| compound | space group | system | functional | remark | result | measured |
|---|---|---|---|---|---|---|
| cubic PbHfO₃ | Pm3̄m, No. 221 | P = 16 GPa | HSE06@PBE | - | calculated smallest direct gap 3.506 eV | PbHfO3 (perovskite, Pbam) at ambient pressure: band gap = 3.4 eV (optical measurement) |
| GeMoCSn | Pmm2, No. 25 | - | DFT (LDA) | - | average DOS within approximately ±0.2 eV of the Fermi level 0.501 states/eV per atom; average vF 4.494 10⁵ m/s | - |
| PbSb | P6̄m2, No. 187 | at the lattice parameters of PbBi | TPSS | - | average DOS within approximately ±0.2 eV of the Fermi level 0.601 states/eV per atom; average vF 10.37 10⁵ m/s | - |
| beta-CuCl | - | under uniaxial strain of -3% in the [112̄0] direction | DFT-PBE | - | calculated electronic band gap 0.58 eV | unstrained CuCl (γ): band gap = 3.4 eV (direct) |
| InGa₃Al₂N₆ | Cm, No. 8 | - | PBE0@PBE | - | calculated electronic band gap 3.68 eV | - |
| GeSi₅N₈ | Pm, No. 6 | -2.4% equibiaxial strain in (100) | PBE0 | - | calculated smallest direct gap 6.761 eV | - |
| Y₂CuGa₈ | P4/mmm, No. 123 | under uniaxial strain of +1% in the [100] direction | DFT-PBE | - | calculated electronic band gap 0.00 eV | - |
| TiO₂ | P3₂21, No. 154 | +0.8% equibiaxial strain in (0001) | PET-OMAD-S (machine-learned potential) | - | cell volume per atom 19.7 A^3/atom | unstrained TiO2 (P42/mnm): volume = 10.39 Å³/atom (diffraction) |
| SnSi₇ | P4̄3m, No. 215 | - | DFT-PBEsol | - | E_form 0.07 eV/atom | - |
| LiTaO₃ | Pnma, No. 62 | - | DFT-PBE | - | cell volume per atom 10.7 A^3/atom | LiTaO3 (R3c): volume = 10.56 Å³/atom (diffraction) |
| Na3H6NbO7 | R3 | - | DFT-PBE | - | calculated electronic band gap 4.47 eV | - |
| YTaO4 | P-4m2 | - | DFT-PBE | - | calculated smallest direct gap 2.905 eV | YTaO4 (C2/c): band gap = 5.0 eV (transmittance) |
| CaPbHf₂O₆ | Amm2, No. 38 | - | DFT-PBE | - | effective mass of electrons 0.70 m_0 | - |
| NbSI₂ | - | two-dimensional crystal | DFT (LDA) | doubtful | mh* (harmonic average over directions) 4.303 m_0 | - |
| gamma-TiCu | - | under uniaxial strain of -1.6% in the [100] direction | AM05 | - | average DOS within approximately ±0.2 eV of the Fermi level 0.625 states/eV per atom; average vF 3.820 10⁵ m/s | - |
| Hg₂SSe | P3m1, No. 156 | - | DFT (r2SCAN) | - | single-crystal elastic constant C44 11.44 GPa; Poisson's ratio (Voigt–Reuss–Hill average) 0.380; longitudinal wave speed cL in a polycrystal 3.068 km/s; transverse acoustic velocity vT in polycrystalline form 1.348 km/s; Debye characteristic temperature from elastic data 149.4 K | - |
| HfGeSi2O8 | I-4m2 | - | SevenNet-l3i5 (machine-learned potential) | - | E_form -2.48 eV/atom | - |
| Pt₃Ag | Pm3̄m, No. 221 | - | DFT (LDA) | doubtful | average DOS within approximately ±0.2 eV of the Fermi level 0.887 states/eV per atom | - |
| Co₂Pd₂Mn | R3m, No. 160 | +1.2% equibiaxial strain in (0001) | DFT-PBEsol | - | spin polarization around the Fermi energy -35.61 %; average in-plane stress (σxx + σyy)/2 (tensile > 0) 3.817 GPa | - |
| LiBiO₃ | R3c, No. 161 | - | DFT-PBEsol | - | single-crystal elastic constant C13 62.54 GPa; single-crystal elastic constant C33 173.5 GPa; single-crystal elastic constant C44 79.96 GPa; Poisson's ratio (Voigt–Reuss–Hill average) 0.221; longitudinal wave speed cL in a polycrystal 4.967 km/s; transverse acoustic velocity vT in polycrystalline form 2.973 km/s | - |
| elpasolite Cs₂LiLuCl₆ | - | - | DFT-PBE | - | calculated electronic band gap 5.32 eV | - |
| CuNi₂O₃ | C2/m, No. 12 | - | DFT-PBEsol | - | a-axis length 5.100 Å; b lattice parameter 8.786 Å; unit cell dimension c 5.096 Å; density ρ 7.118 g cm⁻³; mean distance to the closest neighbouring atom 1.991 Å; conventional unit cell angle β 110.7 deg | - |
| MgCdZn2S4 | P3m1 | P3m1 order with 10% unlike pairs | WC | doubtful: it includes the strain energy of another functional's geometry | ΔE relative to the P3m1 ordered structure (20% unlike pairs) 1.073 meV atom⁻¹ | - |
| Ge₃C | P2/m, No. 10 | +2.4% equibiaxial strain in (001) | DFT (r2SCAN) | - | cell volume per atom 18.1 A^3/atom | - |
| Sc₃TiN₄ | Pm3̄m, No. 221 | - | DFT (r2SCAN) | - | E_form -2.12 eV/atom | - |
| RuIrAgCu | P3m1, No. 156 | - | MACE-MPA-0 (machine-learned potential) | - | single-crystal elastic constant C44 37.86 GPa; Poisson's ratio (Voigt–Reuss–Hill average) 0.332; longitudinal wave speed cL in a polycrystal 4.382 km/s; transverse acoustic velocity vT in polycrystalline form 2.197 km/s; Debye characteristic temperature from elastic data 300.5 K | - |
| Pt2Cu3 | R-3m | +2% biaxial strain in the (11-20) plane | DFT-PBEsol | - | average DOS within approximately ±0.2 eV of the Fermi level 0.496 states/eV per atom | - |
| Mg₂Sn₂Se₃S | I4/mmm, No. 139 | P = 1 GPa | HSEsol | - | calculated electronic band gap 0.00 eV | - |
| In₃NAs₂ | Imm2, No. 44 | +2% equibiaxial strain in (001) | PET-OMAD-S+D3(BJ) (machine-learned potential) | - | cell volume per atom 22.9 A^3/atom | - |
| SnTiS₄ | P3̄m1, No. 164 | - | PBE+D3(BJ) | - | E_form -0.93 eV/atom | - |
| BaPbZr₂O₆ | Pmm2, No. 25 | +3% equibiaxial strain in (001) | DFT (LDA) | - | calculated smallest direct gap 3.327 eV | - |
| Ba3HfTi2O9 | Amm2 | -2.4% uniaxial strain along [001] | DFT-PBEsol | - | calculated electronic band gap 2.42 eV | - |